Computed values

compound	symmetry	experiment	method	cell volume per atom [Å³/atom]
orthorhombic Be<sub>9</sub>Te<sub>6</sub>Se<sub>2</sub>Br<sub>2</sub>	P222, orthorhombic	-	r²SCAN+rVV10	21.7
Al$_{2}$LuO$_{6}$Y	Pmn2$_{1}$	-	DFT-LDA	9.7
tetragonal IrPtSnP	I4mm, tetragonal	-	DFT (r2SCAN)	21.0
BaThB2C2	C2/m	-	DFT (r2SCAN)	18.2
cubic HgPo	Fm-3m, cubic	volume = 30.52 Å³/atom (diffraction)	r²SCAN+rVV10	29.8
tetragonal LaRhSi	P4/nmm, tetragonal	-	r²SCAN+rVV10	21.0
monoclinic InSbO<sub>4</sub>	P2<sub>1</sub>/c, monoclinic	-	optB86b-vdW	12.5
hexagonal Ac<sub>2</sub>Th<sub>5</sub>Si<sub>12</sub>	P6/mmm, hexagonal	-	r²SCAN+rVV10	22.5
rhombohedral Cs<sub>3</sub>Er<sub>2</sub>Cl<sub>9</sub>	R-3c, rhombohedral	-	r²SCAN+rVV10	30.7
monoclinic ZnP<sub>2</sub>H<sub>2</sub>	C2, monoclinic	-	DFT (r2SCAN)	15.6
cubic YHO	F-43m, cubic	-	r²SCAN+D4	12.2
orthorhombic Cd<sub>4</sub>BeTe<sub>5</sub>	Imm2, orthorhombic	-	DFT (r2SCAN)	32.4